Crystal	Symmetry	System	Functional	Remark	Result	experimental value
FeCu7	I4/mmm, tetragonal	-	PET-OMat-S (machine-learned potential)	-	formation enthalpy 0.09 eV atom⁻¹	-
TlCrIO6	C2	spins 120° spiral	HSE06	doubtful: the k-mesh, or the interpolation on it, may be too coarse	total energy with respect to the solution started from parallel spins -15.59 meV per Cr atom	-
Sc3RuCo2Ga3	P-62m, hexagonal	-	LDA	doubtful	net magnetization 0.00 μB/atom	-
AgAuZnSiS4	I-4, tetragonal	-	evGW0@r2SCAN	-	calculated direct band gap 1.999 eV	-
Ir2PbGa2	P6_3/mmc, hexagonal	-	r2SCAN+rVV10	-	volume per atom 18.4 Å³/atom	-
Pb2SnSiP4	I-4, tetragonal	-	r2SCAN	-	crystallographic density Dx 5.678 g cm⁻³; mean nearest-neighbor separation 2.455 Å; cell length a 6.822 Å; lattice parameter c 8.611 Å; ⟨dNN⟩ (Pb site, 4-fold coordination) 2.952 Å	-
ordered Sn0.25Ge0.75S	Pmmm, orthorhombic	-	PBEsol	-	formation enthalpy -0.32 eV atom⁻¹	-
ZnTe	P6_3/mmc, hexagonal	-	PET-OMAD-S (machine-learned potential)	-	volume per atom 27.6 Å³/atom	ZnTe (F-43m): volume 28.22 Å³/atom (diffraction)